Simulation summary

Crystal	Symmetry	System	Method	Calculated band gap [eV]	experiment
trigonal ScTa6Nb2	P-3m1, no. 164	+1% uniaxial strain along [11-20]	GGA-PBEsol	0.00	-
hexagonal Ta2N	P-31m, no. 162	-	GGA-PBEsol	0.00	Ta2N (hexagonal, P63/mmc): band gap 0 eV (metallic, no gap)
tetragonal YMn2C2	I4/mmm, no. 139	no spin	r²SCAN	0.00	-
C54 RuAl2	-	-	TASK	0.26	band gap 0.3 eV (polycrystal, 95% dense, Arrhenius fit of resistivity above 500 K)